Calculated properties

## BaV3O7 in Pmmn
PBE+U results
volume: 15.7 Å³ per atom

## AlCl3 in C2/m, +2% biaxial strain in the (001) plane
PBE+D3(BJ) results
volume: 23.0 Å³ per atom
experiment: unstrained AlCl3 (C2/m): volume = 22.09 Å³/atom (diffraction)

## Fe2PtPd in P4/mmm, -3% biaxial strain in the (100) plane
optB86b-vdW results
volume: 13.2 Å³ per atom

## Cs2Bi2Cr2O7 in C2/m
PBE+U results
volume: 22.8 Å³ per atom

## YScTa2O8 in P2, +0.8% uniaxial strain along [010]
PBEsol results
volume: 12.1 Å³ per atom

## Pb3STe2 in I4/mmm, I4mm order
PBEsol results
volume: 31.0 Å³ per atom

## HfV3O8 in P-4m2
CHGNet 0.3.0 (machine-learned potential) results
volume: 12.2 Å³ per atom

## InGaN2 in P3m1
PBE results
volume: 14.1 Å³ per atom

## SiGe in P63/mmc
GFN1-xTB (tight binding) results
volume: 23.2 Å³ per atom

## Pb2HfSnO6 in Pmm2, +3.6% biaxial strain in the (001) plane
CHGNet 0.3.0 (machine-learned potential) results
volume: 15.1 Å³ per atom

## Pb2TiSnO6 in Fm-3m, +1% uniaxial strain along [001]
CHGNet 0.3.0 (machine-learned potential) results
volume: 13.3 Å³ per atom

## Ga3AlAs4 in P3m1
GFN1-xTB (tight binding) results
volume: 23.4 Å³ per atom

## FePdAgIn in F-43m
PBEsol results
volume: 15.9 Å³ per atom

## MgCuO2 in P-6m2
SevenNet-l3i5 (machine-learned potential) results
volume: 11.2 Å³ per atom

## Ba2NbSnO6 in P4/mmm
BLYP results
volume: 15.7 Å³ per atom

## MnP-type NiSi
PBE results
volume: 12.2 Å³ per atom
experiment: volume = 12.10 Å³/atom (diffraction)